Calculated properties

With r2SCAN, we obtain for Zn₂Hg₂Se₃S (#6) a calculated min. direct gap of 0.467 eV. With r2SCAN, we obtain for Ca₂LaNbO₆ (#12) a calculated min. direct gap of 3.706 eV. With mBJ, we obtain for Ba₃P₂O₂Se₆ (#164) (cell parameters taken from Ba₃P₂O₂S₆) a calculated min. direct gap of 1.628 eV. Calculations on Al₈P₂As₄BiSb (#121) (cell parameters taken from Ga₈P₂As₄BiSb) with HSE06 yield a calculated min. direct gap of 1.469 eV. Calculations on PbTi3O7 (P21/m) (-2% uniaxial strain along [100]) with HSE06 yield a calculated min. direct gap of 3.636 eV. Calculations on BaSr₂Sc₄O₉ (#166) with mBEEF yield a calculated min. direct gap of 3.547 eV. With evGW@r2SCAN, we obtain for Rb₄HfS₄ (#121) a calculated min. direct gap of 5.092 eV. With optB88-vdW, we obtain for CaZn2O3 (Immm) (at 15 GPa) a calculated min. direct gap of 2.240 eV. With LDA, we obtain for WSe₂ (#187) a calculated min. direct gap of 1.705 eV. As measured, WSe2 (2H, P63/mmc) has a smallest direct gap of 1.73 eV. With M06-HF, we obtain for SnSi₃Bi₄S₄ (#1) (remark: doubtful: the step to a band edge, which was taken from another method's bands, may not hold here) a calculated min. direct gap of 5.143 eV. Calculations on Mg₂CdI₆ (#12) with r2SCAN+D3(BJ) yield a calculated min. direct gap of 3.062 eV. Calculations on MgPb₃Sn₂S₆ (#156) (cell parameters taken from MgPb₃Sn₂Se₆) with PBEsol (remark: doubtful: two programs disagree under PBEsol) yield a calculated min. direct gap of 0.314 eV. With HSE06, we obtain for Sr₂PbO₄ (#14) a calculated min. direct gap of 3.107 eV. Experiment gives Sr2PbO4 (orthorhombic Pbam) a band gap of 1.75 eV (powder, 300 K, UV-Vis diffuse reflectance). With MN12-SX, we obtain for LiSeAsS (Cm) (+1% biaxial strain in the (100) plane, other dimensions held) a calculated min. direct gap of 1.093 eV and a median optical transition energy E_med of 1.778 eV. Calculations on K3AlF6 (Fm-3m) (started as Immm) with GW (G0W0 from PBE) (remark: doubtful: differences from other cells or methods may come from unequal k-meshes, smearings or other settings) yield a calculated min. direct gap of 10.33 eV. With M05-2X, we obtain for CSi₅ (#21) (+1.5% (010) biaxial strain) a calculated min. direct gap of 2.558 eV.